DFT results

With r²SCAN, we obtain for Bi2Ru2O7 (space group Fd-3m) (-1% biaxial strain in the (110) plane) a volume of 12.2 A^3/atom.
Calculations on ordered KCd$_{0.5}$Hg$_{0.5}$Br$_{3}$ (space group P4/mmm, #123) (at 4.5 GPa) with GGA-PBE yield a volume of 30.8 A^3/atom.
With RPBE+D3, we obtain for GaBP$_{2}$ (space group P-4m2, #115) a volume of 15.7 A^3/atom.
Calculations on Ag$_{6}$MgCl$_{8}$ (space group Fm-3m, #225) (-0.8% biaxial strain in the (110) plane) with GGA-PBEsol yield a volume of 21.2 A^3/atom.
With EAM (force field), we obtain for Ni$_{7}$Fe (space group Cmmm, #65) (-1.2% uniaxial strain along [001]) a volume of 10.9 A^3/atom.
With LDA, we obtain for Ta$_{2}$Nb$_{2}$AsBi$_{3}$ (space group C2, #5) (+2% biaxial strain in the (001) plane) a volume of 21.4 A^3/atom.
Calculations on Al$_{2}$NiRu (space group P4mm, #99) (+1% uniaxial strain along [001]) with SevenNet-l3i5 (machine-learned potential) yield a volume of 13.0 A^3/atom.
Calculations on Nb$_{2}$TaZrN$_{4}$ (space group P-6m2, #187) (+1.5% uniaxial strain along [0001]) with GGA-PBEsol yield a volume of 10.8 A^3/atom.
Calculations on ScP2S4I (space group P4/mmm) (at 4.5 GPa) with r²SCAN yield a volume of 22.8 A^3/atom.
Calculations on kappa-AlFe$_{3}$C (space group Pm-3m, #221) with GGA-PBEsol yield a volume of 10.4 A^3/atom.
Measurements on unstrained PtRb2S2 (Immm) find a volume of 26.33 Å³/atom (diffraction). Calculations on PtRb$_{2}$S$_{2}$ (space group Immm, #71) (-1.2% uniaxial strain along [100]) with CHGNet 0.3.0 (machine-learned potential) yield a volume of 27.5 A^3/atom.
Calculations on ordered In$_{1.5}$Al$_{0.5}$O$_{3}$ (space group R3, #146) with GGA-PBEsol yield a volume of 11.6 A^3/atom.